First-principles data

monoclinic MgCd3Se4 in Cm / HSE06 / calculated band gap: 2.00 eV
monoclinic Mg2BeTe3 in Cc / HSEsol+SOC / calculated band gap: 2.66 eV
tetragonal dinickel boride (Ni2B) in I4/mcm, +2.4% uniaxial strain along [001], other dimensions held / HSE06 / calculated band gap: 0.00 eV; vs measured: unstrained Ni2B (I4/mcm): band gap 0 eV (metallic, no gap)
rhombohedral barium metastannate (BaSnO3) in R-3 / DD-r²SCANH / calculated band gap: 5.67 eV; vs measured: BaSnO3 (perovskite, Pm-3m): band gap 3.1 eV
rhombohedral Ir4Sb4TeSe3 in R3 / r²SCAN / calculated band gap: 1.22 eV
trigonal In2NP in P3m1, at 1.5 GPa / PBE0 / calculated band gap: 0.42 eV
tetragonal strontium tungsten oxide, -1.5% uniaxial strain along [110] / GLLB-SC / calculated band gap: 6.97 eV
rhombohedral Ba3Lu4O9 in R3 / optB86b-vdW / calculated band gap: 3.42 eV; vs measured: band gap 5.64 eV (powder, diffuse reflectance)
Ba2SrZnS4 in Cmmm / RS-DDH / calculated band gap: 2.53 eV
orthorhombic RuGa2 in Fddd, at 3 GPa / revPBE0 / calculated band gap: 1.26 eV; vs measured: RuGa2 (Fddd) at ambient pressure: band gap 0.42 eV (thermal gap)
orthorhombic Pt4AgTiCu4 in Pmmm, -4.5% biaxial strain in the (100) plane / HSE06 / calculated band gap: 0.00 eV
monoclinic Ge3STe2 in Cm / HSE06 / calculated band gap: 0.77 eV